Simulation summary

La₄Cu₆MnS₁₀ in P-1, #2 by optB86b-vdW => spin magnetic moment of Mn 4.13 μB
Sr₂ZnSn₂OS₆ in P-42₁m, #113, r2SCAN-optimized structure by PBE0 => calculated direct band gap 3.84 eV [lab value: band gap 3.52 eV (tetragonal)]
lanthanum calcium oxoborate (Ca₄LaO(BO₃)₃) in Cm, #8 by PBE => length of lattice vector a 8.206 Å, cell parameter along the b axis 16.208 Å, lattice parameter c 3.655 Å, crystallographic angle β 101.43 ° [lab value: a = 8.168, b = 16.081, c = 3.63 Å (X-ray diffraction, on the paper's own axes)]
rock-salt EuSe in Fm-3m by RPBE (remark: the same as without the splitting, since it is a metal in RPBE) => highest Γ-point phonon frequency including LO-TO splitting 119 cm^-1 [lab value: zone-centre LO phonon 182 cm⁻¹ (cubic, 300 K, IR measurement)]